DFT results

Crystal  Symmetry  System  Method  Remark  Result  observed
LiCu3Al4O8  C2  -0.5% biaxial strain in the (010) plane  PBEsol  -  electron effective mass m* 0.63 m₀  -
Zn₅SSe₂Te₂  Imm2  uniaxially strained by -2.4% along [100]  r2SCAN  -  electron effective mass m* 0.14 m₀  -
Hg2SSe  P3m1  -3% biaxial strain in the (0001) plane  r2SCAN  -  computed electronic band gap 0.00 eV  -
Ga₂InAsSb₂  I4̄m2  uniaxially strained by +0.5% along [100]  r2SCAN  -  unit cell dimension c 18.39 angstrom; ρ 5.502 g/cm3; mean nearest-neighbour (NN) spacing 2.618 angstrom; min. In–1NN distance 2.784 angstrom; maximum first-shell In–neighbour separation r_max 2.786 angstrom  -
Sn₂CaBaO₆  Imm2  -  RPBE  doubtful  harmonic average of the effective mass of holes over crystal directions 2.268 m₀  -
PbYNI₂  P6̄m2  -  rVV10  -  ρ 6.233 g/cm3; mean nearest-neighbour (NN) spacing 2.831 angstrom; unit-cell parameter a 3.954 angstrom; unit cell dimension c 11.10 angstrom; ⟨d_NN⟩ (N site, 3-fold coordination) 2.283 angstrom  -
monoclinic Ga₂Se₃  -  under biaxial strain of -2.25% in the (001) plane  PET-MAD-S 1.6 (machine-learned potential)  -  V/N 24.3 A^3/atom  unstrained Ga2Se3 (Cc): volume 24.56 Å³/atom (diffraction)
HgSr₂P₂  Ibam  -  PBE  -  V/N 28.0 A^3/atom  -